Q: What does r2SCAN+rVV10 give for Ge2TeSe (space group R3m) (temperature: 300)?
A: The lattice thermal conductivity along the c axis at room temperature (BTE, r2SCAN) is 1.37 W m-1 K-1.
In experiments on Ge2TeSe (alloy, R3m), the thermal conductivity is 1 W/(m K) (300 K, less the electrons' part).

Q: What does r2SCAN give for a (31-40)-oriented surface of Ca2Pd6As3 (space group P-62m)?
A: The surface energy per unit area is 1.02 J/m2.

Q: What does r2SCAN give for Mg2NiGe (space group P21/m)?
A: The net magnetization is 0.00 μB/atom.

Q: What does PBEsol give for Y2Te (space group I4/mmm)?
A: The formation energy per atom is -0.93 eV atom⁻¹.

Task: estimate the r2SCAN result for Sr2Al (space group C2/m).
Answer: root-mean-square band velocity at E_F 2.90 10⁵ m/s, a-axis plasma frequency 1.91 eV, ω_p (E ∥ b) 2.60 eV, ω_p,c 2.00 eV and r2SCAN plasma frequency anisotropy ω_p,max − ω_p,min 0.70 eV

Q: What does r2SCAN give for Y3Au7Ga4 (space group C2/m)?
A: The cell volume per atom is 19.4 A^3/atom.

Task: estimate the r2SCAN result for NbCu (space group Cmcm).
Answer: electrical resistivity of a square nanowire 8 nm wide at room temperature (r2SCAN, with any SOC correction) 21.9 μΩ·cm, Drude momentum relaxation time of electrons at room temperature in r2SCAN, with any spin-orbit coupling correction included 5.7 fs, ρ_ph(77 K) from Ziman's formula (r2SCAN, with any SOC correction) 4.50 μΩ·cm, plasma energy ħω_p calculated with r2SCAN, including any SOC shift 5.56 eV, phonon-limited TCR at room temperature (r2SCAN, including any SOC correction) 0.359 % per K and electrical resistivity anisotropy ratio (max/min) 3.41

Task: estimate the r2SCAN result for a (1 1 0)-oriented surface of Dy2O2(CO3) (space group Cmcm).
Answer: surface energy per unit area 0.70 J/m2